Simulation summary

We ran revPBE+D3(BJ) on silver copper sulfide [Cmcm] (ε_biax = +0.75% in the (100) plane) and found that its theoretical smallest direct gap is 0.207 eV. Experiment gives unstrained AgCuS (room-temperature orthorhombic (beta), Cmc21) a band gap of 1.25 eV (powder, 300 K, diffuse reflectance).